{"compound": "Li₇Pb₂", "space_group": "P-3m1", "method": "r²SCAN", "magnetization M [μB per atom]": 0.00}
{"compound": "cubic boron phosphide", "system": "temperature: 300, grain: 20", "expt.": "thermal conductivity = 350 W/(m K) (300 K)", "method": "r²SCAN", "maximum directional lattice thermal conductivity at room temperature from the Boltzmann transport equation with r2SCAN [W/mK]": 470.16, "r2SCAN-BTE orientationally averaged lattice thermal conductivity at room temperature in the isotopically pure limit [W/mK]": 523.61, "fractional four-phonon contribution to the inverse lifetime of heat-carrying phonons at room temperature from Boltzmann transport theory at the r2SCAN level [%]": 2.0, "MFP below which phonons contribute 50% of κ_lat at room temperature (r²SCAN, BTE) [nm]": 631.0, "lattice thermal conductivity along the a axis at room temperature from the Boltzmann transport equation with r2SCAN [W/mK]": 470.16, "b-axis κl at room temperature obtained by solving the BTE with the r²SCAN functional [W/mK]": 470.16}
{"compound": "CaCuO2", "space_group": "Cmmm", "method": "r2SCAN+U", "volumetric mass density [g/cc]": 4.79, "decomposition energy (negative if stable) [meV per atom]": 54}
{"compound": "LiPdGa2", "space_group": "Fm-3m", "system": "(110) surface", "method": "r²SCAN", "vacuum work function [eV]": 3.68}
{"compound": "MgAu2O4", "space_group": "C2/c", "system": "(010) surface", "method": "r²SCAN", "remark": "may be polar", "surface energy σ [J/m²]": 2.18}
{"compound": "PbCu2O4", "space_group": "I41/a", "method": "r2SCAN+U", "volumetric mass density [g/cc]": 8.67, "decomposition energy (negative if stable) [meV per atom]": 10}
{"compound": "LiSn₂N₃", "space_group": "Cmc2₁", "method": "evGW0", "computed band gap Eg [eV]": 2.21}
{"compound": "ReTeSe", "space_group": "F-43m", "method": "r2SCAN+rVV10", "G [GPa]": 52, "modulus of elasticity in tension [GPa]": 130}
{"compound": "Re₆CN", "space_group": "P-6m2", "method": "r²SCAN", "G [GPa]": 226, "modulus of elasticity in tension [GPa]": 571}
{"compound": "CoRh2O4", "space_group": "Fd-3m", "system": "start: r²SCAN", "method": "spin-polarised G₀W₀@r2SCAN (with r2SCAN+U's spin-orbit coupling added)", "r2SCAN+G0W0 band gap with SOC [eV]": 1.85, "conduction band edge spin splitting (r2SCAN+G0W0 with SOC) [eV]": 0.00, "onset of unoccupied d states measured from the conduction band bottom (G0W0+SOC, r2SCAN starting point) [eV]": 0.00}
{"compound": "half-Heusler HfCoAs", "method": "r²SCAN", "volumetric mass density [g/cc]": 10.81, "decomposition energy (negative if stable) [meV per atom]": -50, "cohesive energy of the solid [eV atom⁻¹]": 5.47}
{"compound": "Ca2Y6BiSe7", "space_group": "Fm-3m", "method": "r²SCAN", "volumetric mass density [g/cc]": 5.64, "decomposition energy (negative if stable) [meV per atom]": 21, "cohesive energy of the solid [eV atom⁻¹]": 5.01, "DOS(EF) [per eV per atom]": 0.35}
{"compound": "PbAs₂Te₄", "space_group": "C2/m", "system": "(2 0 1) facet", "method": "r2SCAN+rVV10", "surface energy σ [J/m²]": 0.31}
{"compound": "CuBe₂BS₄", "space_group": "Pmn2₁", "system": "temperature: 300", "method": "r²SCAN", "c-axis lattice thermal conductivity at room temperature from the Boltzmann transport equation with r2SCAN [W/mK]": 19.55}
{"compound": "BaCu6O4", "space_group": "P21/c", "method": "r2SCAN+U", "volume per atom [Å3/atom]": 14.5}
{"compound": "TiNiSb", "space_group": "F-43m", "method": "r2SCAN+rVV10, from the Fermi surface", "average Drude plasma frequency [eV]": 2.41}
{"compound": "AgVWO₆", "space_group": "Cc", "method": "r²SCAN", "E_f [eV atom⁻¹]": -2.00}
{"compound": "wurtzite zinc sulfide", "system": "temperature: 300", "expt.": "ZnS (cubic, F-43m): thermal conductivity = 0.27 W/(cm K), or 27 W/(m K) (300 K)", "method": "Boltzmann equation in r2SCAN", "κl,avg (300 K, phonon BTE, r2SCAN) [W/mK]": 36.49, "lowest directional κL at room temperature (r2SCAN) [W/mK]": 36.1, "lattice thermal conductivity anisotropy ratio κ_max/κ_min at room temperature (BTE, r2SCAN)": 1.04, "average phonon broadening relative to mode frequency at room temperature from the BTE with the r2SCAN functional [%]": 1.84, "off-diagonal fraction κOD/κL at room temperature (BTE, r2SCAN) [%]": 0.20}
{"compound": "PbBi₄Ta₂O₁₁Te", "space_group": "P2/c", "method": "HSE06", "computed band gap Eg [eV]": 0.87}
{"compound": "ZnRu₂O₄", "space_group": "Fd-3m", "system": "double counting: following, bands: r2scan, kelvin: 600", "method": "r2SCAN+DMFT at 600 K", "sensitivity of the electrical resistivity to a factor-of-ten decrease in the assumed scattering rate [%]": 29, "DMFT power factor in the paramagnetic state at 600 K [μW/(cm K²)]": 14.2, "paramagnetic DMFT electronic thermal conductivity at 600 K [W/mK]": 1.7}
{"compound": "NiCo2S4", "space_group": "Fd-3m", "method": "r²SCAN", "volume per atom [Å3/atom]": 14.4}
{"compound": "Co₄Si₃O₁₂", "space_group": "I-42d", "system": "(0 0 1) facet, no spin", "method": "r²SCAN", "remark": "may be polar", "surface energy σ [J/m²]": 1.63}
{"compound": "Zr₂CCl₂", "space_group": "P-3m1", "method": "r2SCAN+D4", "E_f [eV atom⁻¹]": -1.78}
{"compound": "zinc gallium telluride", "space_group": "I-42m", "system": "wavelength: 193", "method": "HSE06", "index of refraction at λ = 193 nm (HSE06)": 1.90, "HSE06 birefringence at 193 nm": 0.224}